DFT results

Crystal, Symmetry, Case, measured, Method, Average volume per atom [Å³ per atom]
NbSe2Cl2, "C2/m, #12", -, NbSe2Cl2 (P-1): volume = 23.68 Å³/atom (diffraction), r²SCAN+rVV10, 23
MnLi2Br6, "P-31m, #162", -, -, r²SCAN+U, 24
Au3AgRbCs3, "R-3m, #166", -, -, r²SCAN+rVV10, 37
Zr4CN3, P4/mmm, no spin, -, r2SCAN, 12
double perovskite Sr2AlTaO6, Fm-3m, -, -, r²SCAN+rVV10, 12
AlLiRb2F6, "P63mc, #186", -, -, r2SCAN, 14
CuLa2CsSe4, "Cmcm, #63", -, volume = 29.83 Å³/atom (diffraction), r2SCAN, 30
TaNb, Cmme, -, -, r2SCAN, 18
PdSrN, "P63/mmc, #194", -, -, r2SCAN, 17
Zn3CuCaLi, "P-6m2, #187", -, -, r2SCAN, 17
HgCs4P2, "R-3m, #166", -, -, r²SCAN+rVV10, 44
Sn3SeS2, "P31, #144", -, -, r2SCAN, 26
Tl3Te4Br, "P4/mmm, #123", -, -, r²SCAN+rVV10, 35
BiAc2Po, "P4/mmm, #123", -, -, r2SCAN, 41
IrTiGe, "Pnma, #62", -, -, r2SCAN, 15
ordered Cs0.5Na0.5H, "P4/mmm, #123", -, -, r2SCAN, 24